Computed values

Calculations on Hf₅ZrAl₂N₂ (space group Cm, #8) with PBE yield a calculated E_g of 0.00 eV.
With PBE0@PBE, we obtain for Sn₂NBr (space group Pmn2₁, #31) a calculated E_g of 1.22 eV.
With HSE06@PBE, we obtain for a (112̄0)-oriented surface of hexagonal ZnTe (space group P6₃mc, #186) (6.5 Å slab) a calculated E_g of 2.77 eV. Experiment gives ZnTe (P63mc) an optical gap of 3.13 eV (nanostructure, 1.5 nm, (11-20) face, UV-Vis absorption).
With optB88-vdW, we obtain for a (100)-oriented surface of alpha-WP₂ (3.7 Å slab) a calculated E_g of 0.00 eV. Experiment gives bulk WP2 (Cmc21) a band gap of 0 eV (a metal, no gap).
With PBE, we obtain for NaLiNb₂O₆ (space group R3, #146) a calculated E_g of 3.24 eV.
With rev-vdW-DF2, we obtain for a freestanding sheet of NbSSe (space group P6₃mc, #186) (2 layers thick) a calculated E_g of 0.00 eV.
With PBE, we obtain for InGaAl₂O₆ (space group Cm, #8) a calculated E_g of 2.69 eV.
With PBEsol, we obtain for scheelite-type YVO₄ a calculated E_g of 2.80 eV. In the lab, YVO4 (I41/amd) shows an optical gap of 4.0 eV (approximate absorption edge).
Calculations on Mg2Cd4ZnHgTe8 (space group Imm2) with PBE+D3(BJ) yield a calculated E_g of 0.59 eV.
Calculations on a thin (110)-oriented layer of PdAsSe (around 9 angstroms thick, outermost selenium swapped out for tellurium) with r2SCAN yield a calculated E_g of 0.00 eV.
With HSE06@PBE, we obtain for a sheet of Bi2Sb2SeTe5 (space group Pm) (2 layers) a calculated E_g of 0.77 eV.
Calculations on HfTi₂N₃ (space group C2/c, #15) with SCAN yield a calculated E_g of 0.00 eV.
With HSE06@PBE, we obtain for a (112̄0)-oriented surface of HfSiC₂ (space group R3m, #160) (8.2 Å slab) a calculated E_g of 1.45 eV.
With PBE, we obtain for a (112̄0)-oriented surface of Au₂InSnBi₂ (space group R3m, #160) (9.4 Å slab) a calculated E_g of 0.00 eV.
Calculations on a (100)-oriented surface of beta-InGaO₃ (19.4 Å slab) with HSE06@PBE (remark: doubtful: differences from other cells or methods may come from unequal k-meshes, smearings or other settings) yield a calculated E_g of 3.09 eV. In the lab, bulk InGaO3 (β-Ga2O3 type, C2/m) shows a band gap of 3.3 eV (approximate).
With HSE06, we obtain for a (100)-oriented surface of SrCaSi (space group Pnma, #62) (8.1 Å slab) a calculated E_g of 0.57 eV.
With PBE+D3(BJ), we obtain for a sheet of Sb4Se3Te3 (space group Pm) (3 layers) a calculated E_g of 0.23 eV. When bulk Sb2Se1.5Te1.5 (alloy) is measured, the optical gap is 0.09 eV (optical properties).
Calculations on Bi₂InSbTe₃Se₃ (space group Cm, #8) with PBE+D3(BJ) (remark: doubtful: the gap is so narrow that the bands may be crossed or inverted) yield a calculated E_g of 0.13 eV.
With HSE06, we obtain for AlBN₂ (space group Pmc2₁, #26) a calculated E_g of 5.51 eV.
With HSE06, we obtain for a freestanding sheet of SnSSe (space group C2/m, #12) (layer count 1) a calculated E_g of 1.65 eV. When SnSSe (alloy, P-3m1) is measured, the band gap is 1.59 eV (nanostructure, diffuse reflectance).
With PBE0@PBE, we obtain for a (010)-oriented surface of GaAl₄Sb₅ (space group Imm2, #44) (10.9 Å slab) a calculated E_g of 1.82 eV. Measurements on Al0.8Ga0.2Sb (alloy, F-43m) find a band gap of 1.49 eV (300 K, cast ingot, p-type 8.6e17 to 2.8e18 cm-3, optical).
Calculations on a (101̄0)-oriented surface of Sc₂InGaO₆ (space group P3̄m1, #164) (11.7 Å slab) with HSE06 yield a calculated E_g of 3.40 eV.
Calculations on a (100)-oriented surface of Mg₂SnO₄ (space group Pbam, #55) (10.4 Å slab) with HSE06 yield a calculated E_g of 3.29 eV.
Calculations on a (010)-oriented surface of orthorhombic ZnGeN₂ (space group Pna2₁, #33) (9.7 Å slab) with PBE yield a calculated E_g of 1.53 eV. As measured, bulk ZnGeN2 (Pna21) has a band gap of 3.3 eV (approximate value).
With PBEsol, we obtain for a (100)-oriented surface of LaRhSi₃ (space group I4mm, #107) (12.7 Å slab) a calculated E_g of 0.00 eV. In experiments on bulk LaRhSi3 (I4mm), the band gap is 0 eV (a metal, no gap).
With PBE, we obtain for orthorhombic LaTaO₄ a calculated E_g of 3.43 eV.
With HSE06, we obtain for MoSTe (space group P63mc) a calculated E_g of 0.78 eV.
With HSE06, we obtain for Zn₂Ni₂TiSiO₈ (space group Imm2, #44) a calculated E_g of 4.45 eV.
With LDA, we obtain for Mn₆ZnGaN₂ (space group Fm3̄m, #225) a calculated E_g of 0.00 eV.
Calculations on a (100)-oriented surface of Cs₂PdI₆ (space group I4/mmm, #139) (8.9 Å slab) with HSE06@PBE yield a calculated E_g of 1.65 eV.
Calculations on a (110)-oriented surface of Sc₂CN (space group P4/mmm, #123) (6.9 Å slab) with r2SCAN yield a calculated E_g of 0.00 eV.
With LDA, we obtain for a freestanding sheet of tetradymite-type Sb₂SeTe₂ (2 layers thick) a calculated E_g of 0.34 eV. Experimentally, bulk Sb2SeTe2 (R-3m) has a band gap of 0.34 eV (296 K, optical transmission).